Computed values

Na4Ni3Sb2O10 in C2/m / r2SCAN+U (remark: the magnetic order is undecided) / highest magnetic moment on any atom 1.69 Bohr magnetons / magnetisation μ0M 0.32 T / energy gain of the FM state over the most stable alternative spin configuration 0.0 meV per magnetic atom
KCr₂H₅ in #44 / r²SCAN / highest magnetic moment on any atom 2.44 Bohr magnetons / magnetisation μ0M 0.06 T / absolute DOS spin polarization at EF 14 % / energy gain of the FM state over the most stable alternative spin configuration -125.9 meV per magnetic atom
ferrous sulfide in #58 / r²SCAN / highest magnetic moment on any atom 3.09 Bohr magnetons / magnetisation μ0M 0.00 T / absolute DOS spin polarization at EF 0.0 % / energy gain of the FM state over the most stable alternative spin configuration -199 meV per magnetic atom [expt.: FeS (hexagonal): ordered moment = 4 μB (for Fe, neutron diffraction)]
Fe₁₁Al₅O₂₄ in #1 / r²SCAN / highest magnetic moment on any atom 3.81 Bohr magnetons / magnetisation μ0M 0.00 T / energy gain of the FM state over the most stable alternative spin configuration -221 meV per magnetic atom
Fe₅Pd₂O₁₂ in #2 / r2SCAN+U / highest magnetic moment on any atom 3.91 Bohr magnetons / magnetisation μ0M 0.34 T / energy gain of the FM state over the most stable alternative spin configuration -97 meV per magnetic atom
LiCuFe₂Se₄ in #111 / r²SCAN / highest magnetic moment on any atom 3.42 Bohr magnetons / magnetisation μ0M 0.00 T / energy gain of the FM state over the most stable alternative spin configuration -421.9 meV per magnetic atom
V₂F₅ in #5 / r2SCAN+U+rVV10 (remark: the magnetic order is undecided) / highest magnetic moment on any atom 1.95 Bohr magnetons / magnetisation μ0M 0.70 T / absolute DOS spin polarization at EF 100 % / energy gain of the FM state over the most stable alternative spin configuration 3 meV per magnetic atom
KV₂O₄ in #71 / r2SCAN+U (remark: the magnetic order is undecided) / highest magnetic moment on any atom 1.21 Bohr magnetons / magnetisation μ0M 0.41 T / absolute DOS spin polarization at EF 100 % / energy gain of the FM state over the most stable alternative spin configuration 0.0 meV per magnetic atom
PdBF₅ in #44 / r²SCAN / highest magnetic moment on any atom 1.20 Bohr magnetons / magnetisation μ0M 0.00 T / energy gain of the FM state over the most stable alternative spin configuration -134 meV per magnetic atom
NaCdIr₂O₆ in #12 / r²SCAN / highest magnetic moment on any atom 0.65 Bohr magnetons / magnetisation μ0M 0.24 T / absolute DOS spin polarization at EF 96 % / energy gain of the FM state over the most stable alternative spin configuration 0.0 meV per magnetic atom
U₅Ir₃C in #193 / r²SCAN / highest magnetic moment on any atom 2.17 Bohr magnetons / magnetisation μ0M 0.71 T / absolute DOS spin polarization at EF 45 % / energy gain of the FM state over the most stable alternative spin configuration 16 meV per magnetic atom
K₃Fe₂Cl₉ in #164 / r2SCAN+U+rVV10 / highest magnetic moment on any atom 3.96 Bohr magnetons / magnetisation μ0M 0.00 T / energy gain of the FM state over the most stable alternative spin configuration -84 meV per magnetic atom
Cu2OF2 in Fddd / r²SCAN / highest magnetic moment on any atom 0.67 Bohr magnetons / magnetisation μ0M 0.00 T / energy gain of the FM state over the most stable alternative spin configuration -18 meV per magnetic atom
Cr2Pu2S5 in P21/m / r²SCAN / highest magnetic moment on any atom 4.87 Bohr magnetons / magnetisation μ0M 1.07 T / absolute DOS spin polarization at EF 100 % / energy gain of the FM state over the most stable alternative spin configuration 5 meV per magnetic atom
NaVO₂ in #166 / r²SCAN / highest magnetic moment on any atom 1.47 Bohr magnetons [expt.: NaVO2 (C2/m): ordered moment = 0.98 μB (powder, for V)]
NiFeOF₃ in #2 / r2SCAN+rVV10 / highest magnetic moment on any atom 3.79 Bohr magnetons / magnetisation μ0M 0.54 T / energy gain of the FM state over the most stable alternative spin configuration -96.8 meV per magnetic atom
EuNiGaAl₃ in #63 / r²SCAN / highest magnetic moment on any atom 6.70 Bohr magnetons / magnetisation μ0M 0.00 T / absolute DOS spin polarization at EF 0.0 % / energy gain of the FM state over the most stable alternative spin configuration -21 meV per magnetic atom
Na₃Fe₃TiO₈ in #10 / r2SCAN+U / highest magnetic moment on any atom 4.01 Bohr magnetons / magnetisation μ0M 0.00 T / energy gain of the FM state over the most stable alternative spin configuration -5 meV per magnetic atom
thiospinel CoRh2S4 in Fd-3m / r²SCAN / highest magnetic moment on any atom 2.11 Bohr magnetons / magnetisation μ0M 0.00 T / energy gain of the FM state over the most stable alternative spin configuration -101 meV per magnetic atom
Cs₃CoFeO₅ in #6 / PBE+U / highest magnetic moment on any atom 3.38 Bohr magnetons / magnetisation μ0M 0.00 T / energy gain of the FM state over the most stable alternative spin configuration -418 meV per magnetic atom
RbMnO2 in C2/m / r2SCAN+U+rVV10 / highest magnetic moment on any atom 3.35 Bohr magnetons / magnetisation μ0M 0.00 T / energy gain of the FM state over the most stable alternative spin configuration -38 meV per magnetic atom
Cs₂AgV₂O₇ in #44 / r²SCAN / highest magnetic moment on any atom 0.41 Bohr magnetons / magnetisation μ0M 0.00 T
Na₅Zr₂S₃ in #187 / r²SCAN / highest magnetic moment on any atom 0.10 Bohr magnetons / magnetisation μ0M 0.02 T / absolute DOS spin polarization at EF 43 % / energy gain of the FM state over the most stable alternative spin configuration 6 meV per magnetic atom
NdScSi in I4/mmm / GGA-PBE (remark: 4f moments left out) / highest magnetic moment on any atom 0.19 Bohr magnetons / magnetisation μ0M 0.12 T / absolute DOS spin polarization at EF 17 % / energy gain of the FM state over the most stable alternative spin configuration 3 meV per magnetic atom